3R-MoTe$_2$ / r2SCAN+rVV10 / volume 25.8 Å³/atom [experimental value: MoTe2 (P63/mmc): volume 24.96 Å³/atom (diffraction)]